First-principles data

Task: estimate the r²SCAN+rVV10 result for Bi2TeSe2 (space group R3m).
Answer: theoretical Eg 0.63 eV
In experiments on Bi2TeSe2 (alloy, R-3m), the band gap is 0.25 eV (ARPES at 10-80 K).